## O6Pb2TiZr [Pmm2]
GGA-PBEsol results
remark: doubtful
effective mass of electrons: 1.03 m_0

## γ-AlHO2 [Cmc21], +1.6% biaxial strain in (010), no Poisson relaxation
PBE+D3(BJ) results
lowest zone-center optical phonon frequency (negative if imaginary): 225.4 cm-1
mean electronic dielectric constant ε∞: 2.907
directionally averaged long-wavelength refractive index: 1.705
experimental value: unstrained AlHO2 (Cmc21): refractive index 1.646 (at 589 nm, least principal value, optical mineralogy)

## As2Ge2Te5 [P-3m1], (0001)-plane biaxial strain: +1.2%
rVV10 results
average volume per atom: 29.4 Å³/atom

## As2GaIn2P [P3m1], under uniaxial strain of +3% in the [0001] direction, other dimensions fixed
SevenNet-l3i5 (machine-learned potential) results
strain energy per atom: 7.264 meV/atom
uniaxial stress (tension positive): 2.843 GPa

## SiTi [Cmmm], at 7.5 GPa
GGA-PBE results
DOS near EF (about ±0.2 eV): 0.521 states/eV per atom

## Ge2PbSi [R3m], ε_[0001] = +1.6%, uniaxial
GGA-PBEsol results
DOS near EF (about ±0.2 eV): 0.166 states/eV per atom
Fermi-surface average of vF: 6.365 10⁵ m/s
strain energy per atom: 1.852 meV/atom
uniaxial stress (tension positive): 1.336 GPa

## As3In4P [Pmm2], (001)-plane biaxial strain: +2.4%
GFN1-xTB (tight binding) results
average volume per atom: 28.0 Å³/atom

## W4SSe7 [P3m1]
PBE+D3(BJ) results
average volume per atom: 19.5 Å³/atom